Computed values

With DFT-r2SCAN, we obtain for Sn3Ge4Si3 (space group Cm) a lattice constant a of 7.192 Å, a lattice constant b of 4.152 Å and a lattice constant c of 17.18 Å.
Calculations on an Al dopant on a Zn site (site 2 of 5) in magnesium zinc oxide MgZn<sub>5</sub>O<sub>6</sub> (space group P3m1) (1 out of 15) with DFT-PBEsol yield a lattice constant a of 3.239 Å, a lattice constant c of 15.58 Å, a mean distance from the doped site to its 4 nearest neighbours of 1.804 Å and a change in volume per atom of -0.006 %.
Calculations on Pb substituting for Al (next to 1 Al and 3 Se) in Al2SeS (space group R3m) (1 in 14) with PBE+D3(BJ) yield a lattice constant a of 3.645 Å, a lattice constant c of 24.00 Å, a mean distance from the doped site to its 4 nearest neighbours of 2.740 Å and a change in volume per atom of 0.560 %.
Calculations on rutile VO2 (space group P42/mnm) with DFT-PBEsol yield a lattice constant a of 4.554 Å, a lattice constant c of 2.816 Å, a density of 4.716 g/cm³, a mean distance to the nearest neighbour of 1.913 Å and a shortest distance between two atoms of 1.913 Å. When VO2 (P42/mnm) is measured, a = 4.556, c = 2.86 Å (cell with a = b) and the density is 4.65 g/cm³ (tetragonal, theoretical density).
Calculations on galena (PbS) (space group Fm-3m) with DFT-PBEsol yield a lattice constant a of 5.902 Å. Experimentally, it has a = 5.936 Å (halite, 298 K).
Calculations on a Ge dopant on an Al site (site 5 of 7) in Al7 As5 P2 (space group R3m) (Ge doping level: 4.76%) with DFT-PBE yield a lattice constant a of 4.018 Å, a lattice constant c of 68.70 Å, a mean distance from the doped site to its 4 nearest neighbours of 2.519 Å and a change in volume per atom of 0.538 %.
With DFT-PBEsol, we obtain for a Sn dopant on a W site in hafnium tungsten oxide HfWO<sub>4</sub> (space group Cmmm) (1 out of 4) a lattice constant a of 6.780 Å, a lattice constant b of 6.876 Å, a lattice constant c of 3.108 Å, a mean distance from the doped site to its 6 nearest neighbours of 2.169 Å and a change in volume per atom of 2.078 %.
With DFT-PBE, we obtain for a Se dopant on a P site in molybdenum phosphide (space group P-6m2) (5.56% Se doping, -0.8% biaxial strain in the (0001) plane) a lattice constant a of 3.215 Å, a lattice constant c of 3.221 Å, a mean distance from the doped site to its 6 nearest neighbours of 2.509 Å and a change in volume per atom of 0.378 %.
With DFT-PBEsol, we obtain for half-Heusler NiMnSb (space group F-43m) a lattice constant a of 5.819 Å, a density of 7.933 g/cm³, a mean distance to the nearest neighbour of 2.520 Å and a shortest distance between two atoms of 2.520 Å. In the lab, it shows a = 5.922 Å (C1_b) and a density of 7530 kg/m³ (C1_b half-Heusler).
With DFT-PBEsol, we obtain for HfZrN2 (space group P-6m2) a lattice constant a of 3.143 Å, a lattice constant c of 5.414 Å, a density of 10.67 g/cm³, a mean distance to the nearest neighbour of 2.258 Å and a shortest distance between two atoms of 2.253 Å.
With DFT-PBEsol, we obtain for P substituting for Ge (site 6 of 6) in SnSi2Ge3 (space group Cm) (4.17% P) a lattice constant a of 17.65 Å, a lattice constant b of 4.045 Å, a lattice constant c of 8.100 Å, a mean distance from the doped site to its 4 nearest neighbours of 2.446 Å and a change in volume per atom of -0.176 %.
With PBE+D3(BJ), we obtain for TiSn2Se6 (space group C2/m) a lattice constant a of 19.88 Å, a lattice constant b of 3.728 Å, a lattice constant c of 5.828 Å, a density of 5.836 g/cm³, a mean distance to the nearest neighbour of 2.638 Å and a β of the conventional cell of 90.63 °.
Calculations on Ge substituting for Si (10-fold site) in Ti3NiSi4 (space group Pm) (12.5% Ge) with DFT-PBEsol yield a lattice constant a of 4.982 Å, a lattice constant b of 3.966 Å, a lattice constant c of 5.785 Å, a mean distance from the doped site to its 10 nearest neighbours of 2.623 Å and a change in volume per atom of 0.672 %.
With DFT-PBEsol, we obtain for Li substituting for Ag in Ag (space group Fm-3m) (1 in 27) a lattice constant a of 4.043 Å, a mean distance from the doped site to its 12 nearest neighbours of 2.842 Å and a change in volume per atom of -0.509 %.
With PBE+D3(BJ), we obtain for niobium disulfide (space group P6<sub>3</sub>/mmc) a lattice constant a of 3.300 Å and a lattice constant c of 11.49 Å. In experiments on it, a = 3.31, c = 11.89 Å (2H, diffraction).
With DFT-PBEsol, we obtain for a Ga dopant on a Zn site (next to 1 Se and 3 Te) in ordered ZnSe<sub>0.25</sub>Te<sub>0.75</sub> (space group Amm2) (Ga doping level: 6.25%) a lattice constant a of 4.229 Å, a lattice constant b of 8.489 Å, a lattice constant c of 11.96 Å, a mean distance from the doped site to its 4 nearest neighbours of 2.693 Å and a change in volume per atom of 1.131 %.